DFT results

Crystal	Symmetry	System	Method	Volume [Å³/atom]	measured
SrMg2NSb	P4/mmm, tetragonal	-	PET-OMAD-S (machine-learned potential)	20.1	-
β-NiAl	-	+1% uniaxial strain parallel to [110]	revTPSS	11.7	unstrained NiAl (Pm-3m): volume = 11.96 Å³/atom (diffraction)
Mg3Cu2Sn	P4/mmm, tetragonal	-	r2SCAN+SOC	18.0	-
V5Pt	Cmmm	-	vdW-DF3-opt1	13.3	-